In₃Pd₂Rh [P4/mmm, No. 123] by DFT-r2SCAN => formation enthalpy -0.54 eV atom⁻¹
Cu₂Ag [P6₃/mmc, No. 194] by DFT-HSE06 => formation enthalpy 0.09 eV atom⁻¹
Ti₃HfP₂ [I4mm, No. 107] by TM (remark: doubtful: it includes the strain energy of another functional's geometry) => formation enthalpy -1.15 eV atom⁻¹
TiZrOSe [P6̄m2, No. 187] by LAK => formation enthalpy -1.69 eV atom⁻¹
Ru₃Ta₂Ti [P4/mmm, No. 123] by MS-PBEl => formation enthalpy -0.50 eV atom⁻¹
Au₂ZrHf [Pmmm, No. 47] by DFT-r2SCAN => formation enthalpy -0.49 eV atom⁻¹
CdZnCa₄As₄ [Cm, No. 8] by vdW-DF2 => formation enthalpy -0.99 eV atom⁻¹
GaNiPt [P6₃/mmc, No. 194] by DFT-PBEsol => formation enthalpy -0.49 eV atom⁻¹
InTi₂LuC [P4/mmm, No. 123] by DFT-HSE06 => formation enthalpy -0.55 eV atom⁻¹
Cd4HgS4Te [I-4m2] by DFT-r2SCAN => formation enthalpy -0.63 eV atom⁻¹
Ga₃AlPBi₃ [Pmm2, No. 25] by DFT (LDA) (remark: doubtful: it includes the strain energy of another functional's geometry) => formation enthalpy -0.03 eV atom⁻¹
AlGaB₂P₄ [Pm, No. 6] by DFT-PBEsol => formation enthalpy -0.18 eV atom⁻¹
SnScAgS₄ [Imma, No. 74] by DFT (LDA) (remark: doubtful: it includes the strain energy of another functional's geometry) => formation enthalpy -0.99 eV atom⁻¹
RhMoNbTa [F4̄3m, No. 216] by RPA@r²SCAN => formation enthalpy -0.26 eV atom⁻¹
V4SnN2O [P-6m2] by OFR2 => formation enthalpy -1.13 eV atom⁻¹
ZnCd₂SSe₂ [Imm2, No. 44] by DFT (LDA) (remark: doubtful: it includes the strain energy of another functional's geometry) => formation enthalpy -0.60 eV atom⁻¹
AlIr [P4/mmm, No. 123] by r²SCAN+SOC => formation enthalpy -1.01 eV atom⁻¹; vs measured: AlIr (Pm-3m): formation enthalpy = -185 kJ/mol (give or take 0.018, by direct synthesis calorimetry)
Ru₃HfN₄ [Pm3̄m, No. 221] by DFT-r2SCAN (remark: doubtful: two programs disagree under PBEsol) => formation enthalpy -0.03 eV atom⁻¹
Ga2H2IBr3 [P3m1] by SG4 (remark: doubtful: it includes the strain energy of another functional's geometry) => formation enthalpy -0.08 eV atom⁻¹
Ni₃Y₂P₄ [P4̄m2, No. 115] by OFR2 (remark: doubtful: it includes the strain energy of another functional's geometry) => formation enthalpy -1.10 eV atom⁻¹
Cd₂MgO₃ [Immm, No. 71] by WC => formation enthalpy -1.70 eV atom⁻¹
GaAgMgSe₃ [Cm, No. 8] by rMS-RPBEl (remark: doubtful: it includes the strain energy of another functional's geometry) => formation enthalpy -0.64 eV atom⁻¹
PtCs₂H₄ [I4/mmm, No. 139] by PET-MAD-S 1.6 (machine-learned potential) => formation enthalpy -0.46 eV atom⁻¹
V₂ZrC₂ [R3̄m, No. 166] by r²SCAN+SOC => formation enthalpy -0.65 eV atom⁻¹
Sn₂BeMgP₂As₂ [P1, No. 1] by PET-OMat-S (machine-learned potential) => formation enthalpy -0.24 eV atom⁻¹
Cs2Na3LiSbAs [Pm] by DFT-HSE06 => formation enthalpy -0.49 eV atom⁻¹
MoRhAg [Imm2] by PET-OMat-S (machine-learned potential) => formation enthalpy 0.18 eV atom⁻¹
GaRh₂Pt [Cmmm, No. 65] by MS-PBEl (remark: doubtful: it includes the strain energy of another functional's geometry) => formation enthalpy -0.39 eV atom⁻¹
Cu3AsS2Se2 [C2] by DFT-r2SCAN => formation enthalpy -0.25 eV atom⁻¹
Ga₂Al₂P₃As [P3m1, No. 156] by r²SCAN+SOC (remark: doubtful: it includes the strain energy of another functional's geometry) => formation enthalpy -0.59 eV atom⁻¹
TaGaBa₂O₆ [P4/mmm, No. 123] by vdW-DF-cx (remark: doubtful: it includes the strain energy of another functional's geometry) => formation enthalpy -3.02 eV atom⁻¹
CsKLi2Se2 [P4mm] by DFT-r2SCAN => formation enthalpy -1.39 eV atom⁻¹